Formation energy, by material and method

tetragonal perovskite BaTiO3: calculated: HSE06 -3.225 eV/atom; PBE -3.095 eV/atom; r²SCAN -3.41 eV/atom | expt.: -1659.8 kJ/mol, or -3.4405 eV/atom (formation enthalpy, 298 K)
PuAl3 (R-3m): calculated: r²SCAN -0.382 eV/atom | expt.: -180.7 kJ/mol, or -0.4683 eV/atom (formation enthalpy, 9-layer polytype, solution calorimetry)
X2 phase Y2SiO5: calculated: LDA -3.727 eV/atom; PBE -3.365 eV/atom; HSE06 -3.52 eV/atom | expt.: -2868 kJ/mol, or -3.716 eV/atom (formation enthalpy, high-temperature drop solution calorimetry)
LiH (Fm-3m): calculated: HSE06 -0.452 eV/atom; LDA -0.548 eV/atom; r²SCAN -0.468 eV/atom | expt.: -90.54 kJ/mol, or -0.4692 eV/atom (formation enthalpy, 298.15 K)
DyCl3 (Cmcm): calculated: r²SCAN+rVV10 -2.718 eV/atom | expt.: -977 kJ/mol, or -2.53 eV/atom (formation enthalpy, γ, PuBr3 type, 298 K)
Ti3O5 (C2/m): calculated: PBEsol -3.057 eV/atom; HSE06 -3.123 eV/atom; r²SCAN -3.227 eV/atom | expt.: -584 kcal/mol, or -3.17 eV/atom (formation enthalpy, 298 K); -586.9 kcal/mol, or -3.181 eV/atom (formation enthalpy, 298 K); -2459 kJ/mol, or -3.186 eV/atom (formation enthalpy, 298 K, Kubaschewski thermochemical tables); -2459.4 kJ/mol, or -3.1862 eV/atom (formation enthalpy, 298 K)
CoF3 (R-3c): calculated: PBE -1.699 eV/atom; HSE06 -2.249 eV/atom; r²SCAN -2.158 eV/atom | expt.: -790 kJ/mol, or -2.05 eV/atom (formation enthalpy, 298 K)
cubic Laves phase CeAl2: calculated: PBE -0.458 eV/atom; PBE0 -0.634 eV/atom; HSE06 -0.622 eV/atom | expt.: -150 kJ/mol, or -0.518 eV per atom (formation enthalpy, give or take 0.021, at 300 K, by direct isoperibol calorimetry)
hexagonal Ce2O3: calculated: PBEsol -3.312 eV/atom; LDA -3.542 eV/atom; HSE06 -3.555 eV/atom | expt.: -1796.2 kJ/mol, or -3.7233 eV/atom (formation enthalpy, 298 K); -1820 kJ/mol, or -3.773 eV/atom (formation enthalpy, La2O3 type, 298 K)
C16 Zr2Ni (I4/mcm): calculated: HSE06 -0.278 eV/atom; LDA -0.362 eV/atom; PBE0 -0.26 eV/atom | expt.: -112 kJ/mol, or -0.386 eV/atom (formation enthalpy, powder, calorimetry); -93.61 kJ/mol, or -0.3234 eV/atom (formation enthalpy, 298 K, direct synthesis calorimetry); -93.5 kJ/mol, or -0.323 eV per atom (formation enthalpy, by direct synthesis calorimetry)
hexagonal HfB2: calculated: PBE -1.009 eV/atom; r²SCAN -1.07 eV/atom; PBE0 -1.087 eV/atom | expt.: -328.9 kJ/mol, or -1.136 eV/atom (formation enthalpy, hexagonal, 298 K); -336.6 kJ/mol, or -1.163 eV/atom (formation enthalpy, hexagonal, 298 K); -80 kcal/mol, or -1.16 eV/atom (formation enthalpy, 298 K); -329 kJ/mol, or -1.14 eV/atom (formation enthalpy, 298 K)
Ba3Si4 (P42/mnm): calculated: r²SCAN -0.513 eV/atom; MACE-MPA-0 (machine-learned potential) -0.421 eV/atom; PBEsol -0.467 eV/atom | expt.: -355 kJ/mol, or -0.525 eV per atom (formation enthalpy, give or take 0.032, by Knudsen effusion); -354.9 kJ/mol, or -0.5255 eV/atom (formation enthalpy, powder, Knudsen effusion vapour pressures)